DFT results

compound	symmetry	method	volume [Å³ per atom]	observed
ScTiSbO6	P21/c, #14	r2SCAN+rVV10	11	-
Cu6Sn5O16	P-1, #2	r2SCAN+rVV10	11	-
TeSe2	P3m1, #156	r2SCAN+D4	28	-
CsSrI3	Pnma, #62	DFT-r2SCAN	46	-
Mg2ZnP2	P3m1, #156	DFT-r2SCAN	18	-
MgBeO2	Pmn21, #31	DFT-r2SCAN	8	-
Sc8Ni5Ga3	Pm-3m, #221	DFT-PBEsol	16	-
CaAgCoF6	P21/c	r2SCAN+U	14	-
ZrTa2Ge3	P21/c, #14	DFT-r2SCAN	18	-
YSe2F	Imma	r2SCAN+rVV10	23	-
Ti3OsIr	C2/m	DFT-PBEsol	15	-
La2FeRh4B4	Fmmm, #69	DFT-PBEsol	13	-
Na2ZrS3	C2/m	DFT-HSE06	21	-
CuFeO2	Pna21, #33	r2SCAN+U	12	CuFeO2 (R-3m): volume = 11.41 Å³/atom (diffraction)
SiS3	P21/c, #14	r2SCAN+rVV10	24	-
Al2RuVO6	R3, #146	r2SCAN+U	10	-
RuWO6	P2, #3	r2SCAN+rVV10	12	-
Ag2Fe2ZrO5	P63/mmc	r2SCAN+U	13	-
Mn2VSi	Fm-3m	DFT-r2SCAN	11	-
K2Ba2GaGe2	Cmcm, #63	DFT-r2SCAN	38	-
Sn3Ge2	I41/amd	DFT-r2SCAN	30	-
WCo4IrB2	P21/m, #11	DFT-r2SCAN	10	-
Mg2CoH7	Fm-3m, #225	DFT-r2SCAN	7	-
CrTi2O7	P-1, #2	r2SCAN+rVV10	12	-